PET-OMat-S (machine-learned potential) predicts that Al5Cu2Ni2Pt [P4mm] has a V/N of 13.0 Å^3/atom.

r2SCAN meta-GGA predicts that CoZrLiSi [F-43m] (on the lattice of LiZrIrSi) has a bulk modulus of 87 GPa.

PET-OMat-S (machine-learned potential) gives RbKCuAs [P21/m] (remark: without LO-TO splitting) a highest optical phonon frequency at Γ of 261 cm⁻¹.

BEEF-vdW gives RbPH [P1] an electron effective mass m* of 0.55 m₀.

vdW-DF2 predicts that Fe2CoIrSc4 [R-3m] (remark: doubtful: it includes the strain energy of another functional's geometry) has a formation energy per atom of -0.45 eV atom⁻¹.

HSE06 hybrid DFT gives ilmenite-type ZnSnO3 [R-3] (+0.75% shear strain between [11-20] and [0001]) a theoretical direct band gap of 3.366 eV and a median optical transition energy of 10.54 eV. In the lab, unstrained ZnSnO3 (R-3) shows a band gap of 3.7 eV (powder, optical absorption).

PET-OMat-S (machine-learned potential) gives AlNi5Fe [P4/mmm] (remark: not the ground state) a G_Hill of 62.22 GPa, a VRH-averaged elastic modulus E of 163.9 GPa, a highest phonon frequency at q = 0 for the cell used in the calculation of 397.4 cm⁻¹, a Hill-averaged Poisson ratio of 0.317, a polycrystalline longitudinal elastic wave velocity vl of 5.620 km/s and a transverse elastic wave velocity in the polycrystal of 2.907 km/s.

PET-OMat-S (machine-learned potential) gives Co6Al2BC [R-3m] a G_Hill of 117.6 GPa, a VRH-averaged elastic modulus E of 297.8 GPa, an elastic stiffness c11 of 360.7 GPa, an elastic stiffness c12 of 124.3 GPa, an elastic stiffness c13 of 153.5 GPa and an elastic stiffness c33 of 328.5 GPa.

r2SCAN meta-GGA gives AlAgMgSe3 [Cm] a formation energy per atom of -0.96 eV atom⁻¹.

DFT (PBEsol) predicts that Co10VTa5 [Immm] (+3% biaxial strain in the (001) plane) has a V/N of 12.8 Å^3/atom.

DFT (PBEsol) predicts that CuTi7 [I4/mmm] has a V/N of 15.8 Å^3/atom.

SevenNet-l3i5 (machine-learned potential) gives In5Mn4Fe [P4/mmm] (remark: doubtful: it relaxed to a cell whose proportions differ from the given one's by over 8%) a V/N of 17.8 Å^3/atom.

PET-MAD-S 1.6 (machine-learned potential) gives Sn4PbS5 [R-3m] a formation energy per atom of -0.48 eV atom⁻¹.

r2SCAN meta-GGA predicts that K2FeSe2 [Ibam] has a G_Hill of 11.27 GPa, a VRH-averaged elastic modulus E of 29.46 GPa, a maximum spin magnetic moment on a single atom of 3.428 Bohr magnetons, a Hill-averaged Poisson ratio of 0.307, a polycrystalline longitudinal elastic wave velocity vl of 3.477 km/s and a transverse elastic wave velocity in the polycrystal of 1.835 km/s.

EAM (force field) predicts that Au3Co3Fe [Cm] (remark: without LO-TO splitting) has a highest optical phonon frequency at Γ of 233 cm⁻¹.

r2SCAN+D3(BJ) predicts that C3H5N9 [P-1] (+2% biaxial strain in the (001) plane) has an E_strain of 0.970 meV per atom and an average in-plane stress (tensile positive) of 0.787 GPa.

HSE06 hybrid DFT predicts that In7GaAs4P4 [Pm] has a theoretical direct band gap of 0.829 eV.

MEAM (force field) predicts that rock-salt NbC [Fm-3m] has a bulk modulus of 341 GPa. Experiment gives it a bulk modulus of 281 GPa (powder, synchrotron X-ray diffraction in a diamond anvil cell to 38 GPa).

r2SCAN meta-GGA predicts that Cu5Ir [Cmmm] has a near-Fermi-level density of states (DOS, window half-width ≈ 0.2 eV) of 0.468 states/eV per atom.

DFT (PBEsol) gives SnNi2La2SiP2 [P4mm] (remark: without LO-TO splitting) a highest optical phonon frequency at Γ of 446 cm⁻¹.

WC gives TaLaN2O [P4mm] (remark: doubtful) a directionally averaged hole effective mass (harmonic mean) of 0.874 m₀.

DFT (PBEsol) predicts that hexagonal Mn5Ge3 (+1.2% biaxial strain in the (0001) plane) has an out-of-plane strain ε⊥ for the (0001) orientation of -0.374 %.

PET-OMat-S (machine-learned potential) predicts that MoIrO5 [Amm2] has a bulk modulus of 180 GPa.

HSE06+D3 predicts that La4HF3Cl8 [Imm2] (at 1 GPa) has an a-axis lattice constant of 4.109 Å, a b of 25.14 Å, a c-axis lattice parameter of 7.141 Å, a mass density of 4.039 g/cm3, a mean nearest-neighbour distance of 2.648 Å and a distance from hydrogen to the closest atom in its first coordination shell of 2.321 Å.

DFT-LDA predicts that HgPtF6 [R-3] has a theoretical direct band gap of 1.522 eV.

PET-MAD-S 1.6 (machine-learned potential) gives FrAg2CuSe2 [C2/m] (remark: doubtful: it relaxed to a cell whose proportions differ from the given one's by over 8%; without LO-TO splitting) a highest optical phonon frequency at Γ of 292 cm⁻¹.

DFT (PBEsol) gives NiGeO2 [P1] (remark: doubtful: the gap is so narrow that the bands may be crossed or inverted) a theoretical energy band gap of 0.06 eV.

TASK predicts that Al2SeSCl2 [Pm] (+2.4% uniaxial strain along [010]) (remark: doubtful) has an electron effective mass m* of 0.46 m₀.

optB88-vdW gives Fe3Se [Cmcm] a near-Fermi-level density of states (DOS, window half-width ≈ 0.2 eV) of 0.867 states/eV per atom, a spin polarization P close to the Fermi level of -38.30 % and a maximum spin magnetic moment on a single atom of 2.753 Bohr magnetons.

HSE06 hybrid DFT gives Cd3Au4Hf2 [P-3m1] a formation energy per atom of -0.32 eV atom⁻¹.

N12 gives Al2Ir3Mn [P-3m1] (spins up-down-up-down) a maximum spin magnetic moment on a single atom of 3.387 Bohr magnetons and an energy difference ΔE with respect to the FM-initialised solution of 72.97 meV per Mn atom.

SOGGA gives enstatite (magnesium metasilicate) (+4.5% shear strain between [010] and [001]) a direction-averaged optical dielectric constant of 2.907 and a direction-averaged n(0) of 1.705. When unstrained MgSiO3 (Pbca) is measured, the electronic permittivity is 2.76 (along a, 60 K, polarised infrared reflectance). When unstrained MgSiO3 (enstatite, Pbca) is measured, the refractive index is 1.659 (at 589 nm, mean index).